First-principles data

When a CuPt-type GaAs₀.₅Sb₀.₅(112̄0) slab (4.2 Å thin film) is calculated with DFT (PBEsol), the electron affinity χ is 3.84 eV. When a sheet of InSe (space group R3m) (2 layers) is calculated with r2SCAN+rVV10, the electron affinity χ is 4.46 eV. In experiments on InSe (layered, R3m), the electron affinity is 4.45 eV (few layers). We ran HSE06@PBE on a (110)-oriented film of S4 Sn1 Zr1 (~8 Å thick ({100} of the parent cubic lattice)) and found that its electron affinity χ is 4.91 eV. When the (001) surface of rock-salt AgCl (space group Fm-3m) (14.0 Å film) is calculated with DFT (PBEsol), the electron affinity χ is 4.70 eV. Measurements on AgCl (Fm-3m) find an electron affinity of 3 eV. When an As1 Cl1 Cu1 Ga1(010) slab (space group Cc) (11.8 Å thin film) is calculated with PBE+D4, the electron affinity χ is 3.78 eV. We ran DFT (PBE) on the (10-10) surface of wurtzite CdS (space group P63mc) (3.6 Å film) and found that its electron affinity χ is 3.68 eV. As measured, CdS (wurtzite, P63mc) has an electron affinity of 4.73 eV. When a (100)-oriented film of O2 Zr1 (≈9 Å thick, Zr → Ti substitution at the outermost Zr sites) is calculated with DFT (PBE), the electron affinity χ is 4.32 eV. We ran DFT (PBE) on an ordered Ga₀.₆Al₀.₄P(112̄0) slab (space group R3m) (3.9 Å thin film) and found that its electron affinity χ is 3.73 eV. When a 2D sheet of Br6 Cd2 Pb1 is calculated with DFT (PBEsol), the electron affinity χ is 3.54 eV. We ran rSCAN on aluminum replacing chromium in a sheet of Cr1 Ge1 Te3 (1 out of 6) and found that its electron affinity χ is 4.50 eV. We ran r2SCAN meta-GGA on the (11-20) surface of Sn2SiGe3 (space group P3m1) (8.4 Å film, hydrogen-capped) and found that its electron affinity χ is 3.45 eV. When a Sb2 Se1 Te2(010) slab (space group Pm) (10.5 Å thin film) is calculated with HSE06 hybrid DFT, the electron affinity χ is 4.56 eV. When an As2 Ga3 N1(100) slab (space group Imm2) (3.7 Å thin film) is calculated with DFT (PBEsol), the electron affinity χ is 3.61 eV. When a C1 Ti2(001) slab (space group Fd3̄m) (4.3 Å thin film) is calculated with DFT (PBEsol), the electron affinity χ is 3.84 eV. We ran DFT (PBEsol) on the (010) surface of lautite (CuAsS) (space group Pnma) (5.6 Å film) and found that its electron affinity χ is 4.08 eV. When the (11-20) surface of Sn4C3Ge (space group R3m) (7.5 Å film) is calculated with DFT (PBE), the electron affinity χ is 4.13 eV. We ran DFT (PBEsol) on a Se1 Sn3 Te2(101̄0) slab (space group P3̄m1) (15.1 Å thin film) and found that its electron affinity χ is 4.17 eV. We ran PBE+D3 on the (010) surface of SbPO4 (space group P21/m) (14.6 Å film) and found that its electron affinity χ is 3.15 eV. When a Ca1 Ga1 Ge1 H1(112̄0) slab (space group P3m1) (6.2 Å thin film) is calculated with LAK, the electron affinity χ is 3.73 eV. We ran RPBE+D3 on a 2D sheet of Bi1 Sb1 Se3 (space group R3m) (1 layer thick) (remark: doubtful) and found that its electron affinity χ is 4.78 eV. We ran DFT (PBEsol) on an As2 Ga2 In3 P3(112̄0) slab (space group R3m) (4.1 Å thin film) and found that its electron affinity χ is 3.70 eV. We ran DFT (PBEsol) on an O2 Sn1(0001) slab (space group P3₁21) (6.3 Å thin film) and found that its electron affinity χ is 6.39 eV. When O2 Sn1 (P42/mnm) is measured, the electron affinity is 4.45 eV. We ran HSE06@PBE on a 2D sheet of Pt1 Se1 Te1 (remark: doubtful) and found that its electron affinity χ is 4.37 eV. We ran r2SCAN meta-GGA on a (111) film of CdF2 (about 10 Å thick, with H for the outermost F) and found that its electron affinity χ is 3.14 eV.